Computed values

* PtCu4Al5 (space group C2/m, no. 12): PET-OMat-S (machine-learned potential) lowest q = 0 optical phonon frequency ν_opt (minus sign if imaginary) 89.06 cm^-1
* PbSiGe2 (space group P3m1, no. 156): PBE formation enthalpy 0.25 eV atom⁻¹
* alpha-cristobalite SiO2 (space group P41212), -1% uniaxial strain along [001]: HSE06@PBE calculated smallest direct gap 7.333 eV [expt.: unstrained SiO2 (P42/mnm): optical gap 8.75 eV (single crystal, 290 K, optical absorption threshold)]
* Fe3AlH (space group Pm-3m), spins alternating (111) planes: PBEsol ρ_calc 6.911 g/cm^3, mean NN distance 1.946 Å
* Pr2CuS4 (space group I4/mmm, no. 139): SevenNet-0 (machine-learned potential) stiffness matrix element C44 17.06 GPa, VRH Poisson's ratio 0.375, longitudinal wave velocity of the polycrystalline aggregate 4.913 km/s, speed of sound (shear waves, polycrystal) 2.197 km/s, Debye temperature from elastic wave velocities 265.2 K
* Hf3ZrO8 (space group Pmm2, no. 25), at 2 GPa: PBEsol largest Hf–ligand distance in the first coordination shell 2.064 Å, ΔV/V0 -1.004 %
* VCo2Si (space group Fm-3m): PBE calculated bandgap 0.00 eV
* PbNbCSn (space group P3m1, no. 156), at 3 GPa: PBE+SOC DOS near EF (about ±0.2 eV) 0.645 states/eV per atom, average band velocity magnitude at EF 3.697 10⁵ m/s
* Sb4SeTe5 (space group P1, no. 1), +3% biaxial strain in the (100) plane, other dimensions held: HSE06@PBE calculated smallest direct gap 0.526 eV
* orthorhombic MnNiGe (space group Pnma, no. 62), +3.6% uniaxial strain along [010]: PBE lattice constant a 5.886 Å, lattice constant b 3.796 Å, c 7.060 Å, ρ_calc 7.843 g/cm^3, mean NN distance 2.397 Å, shortest Mn nearest-neighbour distance 2.523 Å [expt.: MnNiGe (Pnma): a = 6.041, b = 3.717, c = 7.078 Å (100 K, synchrotron powder XRD, on the paper's own axes)]
* TiSn2S6 (space group P-3m1, no. 164), -1.6% biaxial strain in the (0001) plane: PBE+D3(BJ) cell volume per atom 20.7 Å^3/atom
* Lu3TaO7 (space group Cmmm, no. 65): SevenNet-l3i5 (machine-learned potential) formation enthalpy -3.39 eV atom⁻¹
* Au2Sn (space group P63/mmc, no. 194): WC calculated bandgap 0.00 eV
* GaAl5N6 (space group R32, no. 155): PBE hole effective mass (harmonic mean over directions) 0.504 m_0
* B2NP (space group C2/m): PBE+D3(BJ) cell volume per atom 12.0 Å^3/atom
* Fe2CoNi (space group P2/m): PBEsol total magnetic moment per atom 1.86 Bohr magnetons per atom
* ScFe2P2 (space group P4/nmm): PBE formation enthalpy -0.85 eV atom⁻¹
* InAlSb2 (space group P-4m2, no. 115), -0.75% biaxial strain in the (001) plane: PET-MAD-S 1.6 (machine-learned potential) (remark: without LO-TO splitting) highest optical phonon frequency at Γ 311 cm^-1
* TiV2Co6Ni3 (space group R-3m): PBE formation enthalpy -0.25 eV atom⁻¹
* Ge3Si3N8 (space group C2), -0.5% uniaxial strain along [100]: PBE calculated bandgap 2.75 eV
* MgZnO2 (space group P3m1, no. 156): PBE (remark: without LO-TO splitting) highest optical phonon frequency at Γ 584 cm^-1
* In2GaP3 (space group I-4m2, no. 119), -1% biaxial strain in the (110) plane: PBEsol hole effective mass (harmonic mean over directions) 0.147 m_0, energy relative to the unstrained structure 1.596 meV per atom, average in-plane stress (σxx + σyy)/2 (tensile > 0) -1.062 GPa
* BaSrHf2O6 (space group P4/mmm, no. 123), +2.4% uniaxial strain along [001], other dimensions held: PBEsol energy relative to the unstrained structure 7.978 meV per atom, longitudinal stress in uniaxial tension (+) or compression (−) 7.571 GPa
* Pb3GeSi2N8 (space group Pm), on the lattice of Sn3GeSi2N8: PBEsol mean NN distance 1.864 Å, average of the 4 shortest interatomic distances from the Pb site 2.134 Å